Computed values

With r2SCAN meta-GGA, we obtain for CaMg₂P₂O₈ (space group R3̄) a density of 3.343 g/cm³, a mean distance to the nearest neighbour of 1.709 Å, a lattice constant a of 4.809 Å, a lattice constant c of 20.73 Å and a mean distance from the Ca site to its 12 nearest neighbours of 2.780 Å.

With r2SCAN meta-GGA, we obtain for ZrPt₈ (space group I4/mmm) a density of 19.38 g/cm³, a mean distance to the nearest neighbour of 2.795 Å, a lattice constant a of 8.443 Å, a lattice constant c of 3.971 Å and a mean distance from the Zr site to its 12 nearest neighbours of 2.799 Å. In experiments on it, a = 8.413, c = 3.955 Å (polycrystal, X-ray diffraction at room temperature).

Calculations on CsRb₅Au₂Br₄ (space group C2/m) with r2SCAN meta-GGA yield a density of 4.106 g/cm³, a mean distance to the nearest neighbour of 3.445 Å, a lattice constant a of 8.560 Å, a lattice constant b of 14.91 Å, a lattice constant c of 8.557 Å and a β of the conventional cell of 109.4 °.

With r2SCAN meta-GGA, we obtain for Cu₂InCoSe₄ (space group I4̄2m) a density of 5.707 g/cm³, a mean distance to the nearest neighbour of 2.411 Å, a lattice constant a of 5.640 Å, a lattice constant c of 11.28 Å and a mean distance from the Co site to its 4 nearest neighbours of 2.376 Å.

Calculations on antiperovskite Sr₃SnO with r2SCAN meta-GGA yield a density of 4.842 g/cm³, a mean distance to the nearest neighbour of 2.787 Å, a lattice constant a of 5.147 Å and a mean distance from Sr to its 2 nearest neighbours of 2.574 Å. In the lab, Sr3SnO (Pm-3m) shows a density of 4.78 g/cm³ (perovskite type) and a = 5.139 Å (cubic antiperovskite, single crystal, literature diffraction value).

With r2SCAN+D3(BJ), we obtain for TiNbSe₄ (space group P3̄m1) a density of 5.790 g/cm³, a mean distance to the nearest neighbour of 2.571 Å, a lattice constant a of 3.510 Å, a lattice constant c of 12.28 Å and a mean distance from the Nb site to its 6 nearest neighbours of 2.602 Å.

With r2SCAN+D3(BJ), we obtain for Bi₂Sb₂SeSTe₄ (space group P2/m) a density of 6.782 g/cm³, a mean distance to the nearest neighbour of 2.975 Å, a lattice constant a of 7.328 Å, a lattice constant b of 4.227 Å, a lattice constant c of 10.44 Å and a β of the conventional cell of 103.6 °.

With r2SCAN meta-GGA, we obtain for Ti2WAl5 (space group Pmm2) a density of 5.542 g/cm³, a mean distance to the nearest neighbour of 2.707 Å, a lattice constant a of 3.845 Å, a lattice constant b of 4.069 Å, a lattice constant c of 7.937 Å and a mean distance from the W site to its 12 nearest neighbours of 2.782 Å.

Calculations on MgTlAlSeTe3 (space group P1) with HSE06 hybrid DFT yield a density of 5.191 g/cm³, a mean distance to the nearest neighbour of 2.576 Å, a lattice constant a of 6.084 Å, a lattice constant b of 6.141 Å, a lattice constant c of 7.467 Å and a mean distance from the Mg site to its 4 nearest neighbours of 2.763 Å.

Calculations on zinc blende ZnO (+4.5% uniaxial deformation along [001]) with r2SCAN meta-GGA yield a density of 5.664 g/cm³, a mean distance to the nearest neighbour of 1.981 Å, a shortest distance from O to its first shell of neighbours of 1.981 Å, a longest distance from O to its first shell of neighbours of 1.981 Å and a mean transverse strain of -1.982 %. As measured, unstrained ZnO (zincite, P63mc) has a density of 5.606 g/cm³.

Calculations on Pb3HgSe3Te (space group R3m) with HSE06 hybrid DFT yield a density of 8.510 g/cm³, a mean distance to the nearest neighbour of 3.031 Å, a lattice constant a of 4.358 Å, a lattice constant c of 42.24 Å and a mean distance from the Hg site to its 6 nearest neighbours of 2.932 Å.

With r2SCAN meta-GGA, we obtain for Lu₆In₃PN₂ (space group C2/m) a density of 9.655 g/cm³, a mean distance to the nearest neighbour of 2.589 Å, a lattice constant a of 6.122 Å, a lattice constant b of 10.61 Å, a lattice constant c of 7.965 Å and a β of the conventional cell of 104.9 °.

Calculations on B₂NSb (space group R3m) with DFT (PBEsol) yield a density of 5.508 g/cm³, a mean distance to the nearest neighbour of 1.784 Å, a lattice constant a of 3.235 Å, a lattice constant c of 31.40 Å and a mean distance from the Sb site to its 4 nearest neighbours of 2.153 Å.

With r2SCAN meta-GGA, we obtain for LuGe₂NbO₈ (space group I4̄) a density of 7.186 g/cm³, a mean distance to the nearest neighbour of 1.831 Å, a lattice constant a of 4.846 Å, a lattice constant c of 10.65 Å and a mean distance from the Lu site to its 8 nearest neighbours of 2.276 Å.

Calculations on Sr₂Pb (space group Fm3̄m) with r2SCAN meta-GGA yield a density of 4.848 g/cm³, a mean distance to the nearest neighbour of 3.491 Å, a lattice constant a of 8.062 Å and a mean distance from the Pb site to its 8 nearest neighbours of 3.491 Å.

Calculations on Pd₃Ga (space group Pm3̄m) with r2SCAN meta-GGA yield a density of 11.02 g/cm³, a mean distance to the nearest neighbour of 2.747 Å, a lattice constant a of 3.885 Å and a mean distance from the Ga site to its 12 nearest neighbours of 2.747 Å.

With DFT (PBEsol), we obtain for Cu₅Pb (space group R32) a density of 10.69 g/cm³, a mean distance to the nearest neighbour of 2.598 Å, a lattice constant a of 4.669 Å, a lattice constant c of 12.96 Å and a mean distance from the Cu site to its 12 nearest neighbours of 2.678 Å.

With r2SCAN meta-GGA, we obtain for SnPd₂Cu (space group Fm3̄m) a density of 10.66 g/cm³, a mean distance to the nearest neighbour of 2.714 Å, a lattice constant a of 6.267 Å and a mean distance from the Sn site to its 8 nearest neighbours of 2.714 Å. As measured, SnPd2Cu (cabriite, Pmmm) has a density of 11.1 g/cm³ (directly measured, natural mineral).

Calculations on NaInCl₄ (space group I4̄) with r2SCAN meta-GGA yield a density of 2.311 g/cm³, a mean distance to the nearest neighbour of 2.439 Å and a mean distance from the Cl site to its first shell of neighbours of 2.379 Å.

Calculations on CuC2N2O2 (space group P-1) with r2SCAN+D3(BJ) (remark: not the ground state) yield a density of 2.812 g/cm³, a mean distance to the nearest neighbour of 1.285 Å, a lattice constant a of 3.526 Å, a lattice constant b of 5.068 Å, a lattice constant c of 5.515 Å and a mean distance from the O site to its first shell of neighbours of 1.219 Å.

With r2SCAN meta-GGA, we obtain for CaAu₂In₂ (space group I4/mmm) a density of 9.304 g/cm³, a mean distance to the nearest neighbour of 2.869 Å, a lattice constant a of 4.350 Å, a lattice constant c of 12.52 Å and a mean distance from the Ca site to its 16 nearest neighbours of 3.583 Å.

Calculations on PtRhCu₆ (space group P4/mmm) with r2SCAN meta-GGA yield a density of 11.45 g/cm³, a mean distance to the nearest neighbour of 2.583 Å, a lattice constant a of 3.669 Å, a lattice constant c of 7.322 Å and a mean distance from the Rh site to its 12 nearest neighbours of 2.584 Å.

With r2SCAN+D3(BJ), we obtain for NbReSSe₃ (space group P3m1) a density of 7.451 g/cm³, a mean distance to the nearest neighbour of 2.511 Å, a lattice constant a of 3.382 Å, a lattice constant c of 12.33 Å and a mean distance from the Re site to its 6 nearest neighbours of 2.511 Å.

With r2SCAN meta-GGA, we obtain for In₂Al₂GaN₄As (space group Imm2) a density of 5.630 g/cm³, a mean distance to the nearest neighbour of 2.015 Å, a lattice constant a of 3.430 Å, a lattice constant b of 17.32 Å, a lattice constant c of 4.808 Å and a mean distance from the N site to its 4 nearest neighbours of 2.052 Å.

Calculations on CsCl-type LuZn with DFT (PBEsol) yield a density of 9.882 g/cm³, a mean distance to the nearest neighbour of 2.971 Å, a lattice constant a of 3.431 Å and a mean distance from the Lu site to its 8 nearest neighbours of 2.971 Å. As measured, LuZn (Pm-3m) has a = 3.491 Å (CsCl type, 298 K).

With r2SCAN meta-GGA, we obtain for SrCu2In2 (space group I4/mmm) a density of 6.697 g/cm³, a mean distance to the nearest neighbour of 2.747 Å, a lattice constant a of 4.437 Å, a lattice constant c of 11.19 Å and a mean distance from the Cu site to its 5 nearest neighbours of 2.665 Å.

With r2SCAN meta-GGA, we obtain for BaZn (space group R3̄m) a density of 4.169 g/cm³, a mean distance to the nearest neighbour of 3.057 Å, a lattice constant a of 4.679 Å, a lattice constant c of 25.55 Å and a shortest distance from Zn to another atom of 2.701 Å.

Calculations on TaWRu3 (space group Cmcm) with r2SCAN meta-GGA yield a density of 14.53 g/cm³, a mean distance to the nearest neighbour of 2.579 Å, a lattice constant a of 4.501 Å, a lattice constant b of 15.09 Å, a lattice constant c of 4.498 Å and a mean distance from the W site to its 14 nearest neighbours of 2.883 Å.

Calculations on LuDyO₄ (space group Cm) with DFT (PBEsol) yield a density of 9.013 g/cm³, a mean distance to the nearest neighbour of 1.965 Å, a lattice constant a of 6.752 Å, a lattice constant b of 3.630 Å, a lattice constant c of 6.067 Å and a β of the conventional cell of 95.81 °.

Calculations on CsRbK4Te2H2 (space group I4/mmm) with r2SCAN meta-GGA yield a density of 3.133 g/cm³, a mean distance to the nearest neighbour of 2.970 Å, a lattice constant a of 7.729 Å, a lattice constant c of 11.21 Å, a mean distance from Rb to its 2 nearest neighbours of 2.716 Å and a mean distance from Cs to its 2 nearest neighbours of 2.891 Å.

With rVV10, we obtain for AuGaSSe (space group Cm) a density of 6.561 g/cm³, a mean distance to the nearest neighbour of 2.406 Å, a lattice constant a of 13.44 Å, a lattice constant b of 4.001 Å, a lattice constant c of 7.187 Å and a β of the conventional cell of 98.36 °.

With DFT (PBEsol), we obtain for GdSc₅TeO₁₂ (space group P1) a density of 5.236 g/cm³, a mean distance to the nearest neighbour of 2.012 Å, a lattice constant a of 6.084 Å, a lattice constant b of 6.149 Å, a lattice constant c of 6.201 Å and a mean distance from Gd to its 7 nearest neighbours of 2.315 Å.